DFT results

hexagonal-diamond germanium in P63/mmc; Tersoff (force field); atomic volume 22.6 Å^3/atom; vs experimental value: Ge (Fd-3m): volume 22.64 Å³/atom (298 K, diffraction)
Ga2GeMgO6 in R-3; r²SCAN; atomic volume 10.4 Å^3/atom
IrLaLu5Se2 in Amm2; GGA-PBEsol; atomic volume 23.1 Å^3/atom
PbCdSe2 in P3m1, at 4 GPa; GGA-PBEsol; atomic volume 29.9 Å^3/atom
Al8NiPd7 in Cm; GGA-PBEsol; atomic volume 14.8 Å^3/atom
MgLaIrGe2 in I-4m2; HSE; atomic volume 19.5 Å^3/atom
Cu4GaY5 in P4/mmm, -1.2% uniaxial strain along [001]; GGA-PBEsol; atomic volume 20.3 Å^3/atom
cubic cesium lead trifluoride in Pm-3m; MACE-MPA-0 (machine-learned potential); atomic volume 23.7 Å^3/atom; vs experimental value: volume 21.77 Å³/atom (diffraction)